First-principles data

compound, symmetry, system, theory, remark, theoretical band-gap energy [eV], experimental value
HfTaGa, Fmmm, -, HSE06, -, 0.0, -
MgAgCl3, No. 162, -, r2SCAN, -, 3.7, -
Rb2H2S, No. 15, -, GW (G0W0@r2SCAN), -, 5.4, -
wurtzite CdTe, P63mc, -0.75% biaxial strain in the (11-20) plane, PBEsol+SOC, -, 0.3, "CdTe (P63mc): band gap 1.47 eV (film, UV-Vis absorption)"
In6P3As2Sb, No. 115, -, HSE06, -, 0.6, -
magnesium selenate, No. 82, (001) plane strained biaxially by +1.5%, HSE06, -, 6.3, -
Na4ZnAs2, R-3m, -, HSE06, -, 1.2, -
B2NP, P3m1, +2% biaxial strain in the (10-10) plane, N12, -, 0.3, -
rhombohedral lanthanum gallate, No. 167, -2% strain applied along the [0001] axis, DD-RSH-CAM, -, 6.6, "unstrained LaGaO3 (orthorhombic perovskite, Pnma): band gap 4.4 eV"
alpha-lithium oxide, -, -, DSH, -, 8.8, optical gap 6.6 eV (optical absorption)
WRh3, P63/mmc, -, PBEsol, -, 0.0, -
Hf4AgZn, No. 123, -, HSE06, -, 0.0, -
Sn3Ge4C3, No. 8, -, PBEsol, -, 0.0, -
ordered ZrTa0.5Nb0.5O4F, No. 3, -, r2SCAN+rVV10, -, 3.7, -
Ag4SiGeSe2S4, Cm, -, HISS, -, 1.5, -
ordered Mg0.25Hg0.25Zn0.5Te, No. 115, -, PBEsol+D3, -, 1.1, -
Rb3LuBr6, No. 148, -, r2SCAN, -, 5.1, -
copper cobalt tin sulfide, No. 121, -, HSE06, not the ground state, 1.4, -
KNa2MgH5, Immm, -, PBE0-1/3, -, 5.2, -
BaAl2O4, P6322, +1.5% uniaxial strain along [1-100], r2SCAN+rVV10, -, 4.4, unstrained BaAl2O4 (P63): band gap 5.8 eV (approximate)
CoSnCl4F2, P-1, -, HSEsol, -, 3.5, -
KRb2InF4, No. 6, -, r2SCAN, -, 3.4, -
MnFeIr2, No. 119, -, HSE06, -, 0.0, -
KTlCu2Cl4, No. 23, -, HSE06, doubtful, 4.1, -